## RbAlSe<sub>2</sub>O<sub>8</sub> (space group P-3m1, #164), at 4 GPa
optB88-vdW results
remark: doubtful
hole mass (harmonic mean over directions): 2.670 m_e

## scheelite-type LuVO4 (space group I41/a), -0.8% biaxial strain in the (001) plane
PET-OMAD-S+D3(BJ) (machine-learned potential) results
volume: 10.9 Å³/atom
measured: unstrained LuVO4 (I41/amd): volume 12.80 Å³/atom (298 K, diffraction)

## ZrCo<sub>6</sub>P<sub>4</sub> (space group P-6m2, #187), +1.2% biaxial strain in the (10-10) plane
PBEsol+DMFT results
largest lasting moment of a d shell in the paramagnet: 0.201 μB
largest instantaneous moment of a d shell: 1.385 μB
mass enhancement of the quasiparticles: 1.393

## TaTiSi (space group P-62m, #189)
PET-OMat-S (machine-learned potential) results
formation energy: -0.63 eV/atom

## La<sub>2</sub>GaTe (space group P4/mmm, #123)
AM05 results
volume: 31.6 Å³/atom

## ordered Ta<sub>0.5</sub>Nb<sub>0.5</sub> (space group I4<sub>1</sub>/amd, #141)
r2SCAN+SOC results
volume: 18.0 Å³/atom

## Au<sub>3</sub>In<sub>3</sub>S<sub>3</sub>Te<sub>2</sub>Se (space group Cm, #8)
LDA results
density of states within about 0.4 eV of the Fermi level: 0.316 states/eV per atom

## Mg<sub>2</sub>PbSe<sub>2</sub>Te (space group Cmc2<sub>1</sub>, #36)
PET-MAD-S 1.6 (machine-learned potential) results
remark: doubtful: it relaxed to a cell whose proportions differ from the given one's by over 8%
formation energy: -1.05 eV/atom

## IrCuC4 (space group Cmmm)
r2SCAN+rVV10 results
volume: 10.8 Å³/atom

## MgSnF6 (space group P312)
PBEsol results
elastic constant C33: 109.5 GPa
elastic constant C44: 49.89 GPa
Poisson's ratio (Hill average): 0.222
longitudinal speed of sound in a polycrystal: 4.681 km/s
transverse speed of sound in a polycrystal: 2.797 km/s
elastic Debye temperature: 395.9 K

## tristrontium diarsenide (space group Fdd2, #43)
HISS results
calculated band gap: 1.69 eV

## Pt3In (space group I4/mmm)
r2SCAN results
volume: 16.3 Å³/atom
measured: Pt3In (Pm-3m): volume 15.86 Å³/atom (diffraction)

## ScFeSb (space group P6<sub>3</sub>mc, #186)
PBEsol results
calculated band gap: 0.00 eV

## Ni<sub>3</sub>Mn<sub>3</sub>Ga<sub>2</sub> (space group Pmmm, #47)
r2SCAN results
remark: not the ground state; doubtful
lowest optical phonon at the zone centre (negative if imaginary): 132.7 cm⁻¹

## VNbO<sub>4</sub> (space group Cmm2, #35), spins up-up-down
r2SCAN results
density of states within about 0.4 eV of the Fermi level: 0.365 states/eV per atom
spin polarisation near the Fermi level: 55.76 %
largest spin moment on one atom: 1.750 μB
energy relative to the parallel start: 26.81 meV per V atom

## Ti<sub>2</sub>Ni<sub>7</sub> (space group C2/m, #12)
SevenNet-l3i5 (machine-learned potential) results
bulk modulus: 198 GPa

## Sc<sub>2</sub>HfIn (space group P4/mmm, #123)
LAK results
density of states within about 0.2 eV of the Fermi level: 0.928 states/eV per atom
mean Fermi velocity: 3.381 10⁵ m/s

## Fe<sub>5</sub>Ir<sub>4</sub> (space group I4/mmm, #139), +2.4% shear strain between [110] and [001]
r2SCAN results
remark: not the ground state
magnetic moment: 1.55 μB/atom

## Pb<sub>2</sub>CdSnTe<sub>4</sub> (space group Cmme, #67)
HSE06 results
remark: doubtful: it includes the strain energy of another functional's geometry
formation energy: -0.39 eV/atom

## Si<sub>4</sub>CGe<sub>3</sub> (space group P3m1, #156)
r2SCAN results
elastic constant C33: 253.2 GPa
elastic constant C44: 56.23 GPa
Poisson's ratio (Hill average): 0.242
Vickers hardness (empirical estimate): 8.831 GPa
longitudinal speed of sound in a polycrystal: 6.685 km/s
transverse speed of sound in a polycrystal: 3.898 km/s

## CaInVF<sub>6</sub> (space group P312, #149), +2% uniaxial strain along [0001]
PBEsol results
volume: 17.5 Å³/atom

## CuLi<sub>8</sub> (space group I4/mmm, #139)
r2SCAN results
formation energy: 0.03 eV/atom

## Cs<sub>2</sub>PbZn<sub>2</sub>S<sub>4</sub> (space group C2/m, #12), +1.6% biaxial strain in the (001) plane
r2SCAN results
longest distance from Pb to its first shell of neighbours: 3.131 Å
strain normal to the (001) plane: -1.100 %

## ordered Sc<sub>3</sub>Sn<sub>0.5</sub>Ge<sub>0.5</sub>Se<sub>2</sub> (space group C2/m, #12)
r2SCAN results
density of states within about 0.4 eV of the Fermi level: 0.436 states/eV per atom